formula; space group; case; method; remark; computed band gap [eV]; experiment
PbSnSeTe; R3m; (11-20) surface, 6.6 Å film; HSE06@PBE; -; 0.85; -
Sr4As2O; I4/mmm; -; HSE06@PBE; -; 1.92; -
Al2 Li3(0001) surface; R3̄m; d_slab = 14.1 Å; PBE+D3(BJ); -; 0.00; -
lonsdaleite (C); P6₃/mmc; (0001) slab, 10.4 Å layer with hydrogen surface passivation; HSE06@PBE; -; 3.12; bulk C (diamond, Fd-3m): band gap = 5.5 eV (bulk)
As2 Ba1 Cu2(1 0 0) surface; I4/mmm; d_slab = 10.5 Å; rev-vdW-DF2; -; 0.00; -
TiTa2W3; P2/m; (100) surface, 8.4 Å film; DFT (r2SCAN); -; 0.00; -
In1 N2 Sc1(1 1 0) surface; P4/mmm; d_slab = 4.5 Å; PBE0; -; 1.44; -
In6 S1 Se5; Cm; nanosheet, 1-layer; PBE0@PBE; -; 3.01; -
Ga4TeSeS2; Cm; sheet, 1 layer; HSE06@PBE; -; 2.18; -
As1 P1 Ru2(0 1 0) surface; Pmc2₁; d_slab = 6.5 Å; DFT-PBEsol; -; 0.00; -
Ti; Fm-3m; (110) surface, 8.6 Å film; DFT-PBEsol; -; 0.00; bulk Ti (P63/mmc): band gap = 0 eV (a metal, no gap)
orthorhombic MgSiN2; Pna21; -; PBE0@PBE; -; 6.04; band gap = 5.6 eV (X-ray emission and absorption)
MoSiO4; Cmmm; (100) surface, 6.3 Å film; DFT-PBEsol; -; 0.00; -
Bi1 Mn1(101̄0) surface; P6₃/mmc; d_slab = 3.7 Å; DFT-PBE; -; 0.00; bulk Bi1 Mn1 (low-temperature phase, NiAs type, P63/mmc): band gap = 0 eV (metallic, no gap)
Al1 Ga2 In1 O6; R3; -; DFT-PBEsol; -; 2.68; -
Ir1 Ru1 Si4; R3̄m; -; optB88-vdW; -; 0.00; -
As2 Ge1 Mg1(1 1 0) surface; I4̄2d; d_slab = 6.3 Å; DFT (LDA); -; 0.42; -
Nb4 S3 Se4 Te1; Cm; -; r2SCAN+rVV10; -; 0.00; -
tetragonal CaWO₄(0 0 1) surface; -; d_slab = 8.6 Å; HSE06@PBE; -; 5.79; -
zinc-blende CdSe; F4̄3m; -; DFT-PBE; -; 0.46; band gap = 1.7 eV (zincblende, 300 K)
Hf1 S8 Sn2 Zr1; Pm; -; HSE06@PBE; -; 1.74; -
Cu2 In2 S1 Se3; C2; -; PBE+D3; -; 0.00; CuInSe1.5S0.5 (alloy, I-42d): band gap = 1.1 eV (film, 295 K, optical transmission)
Mg3CdO4; Pm-3m; -; revTPSS; -; 1.11; -
Cr1 Mo1 Si2(0 0 1) surface; P2₁; d_slab = 4.7 Å; RPBE; doubtful; 0.00; -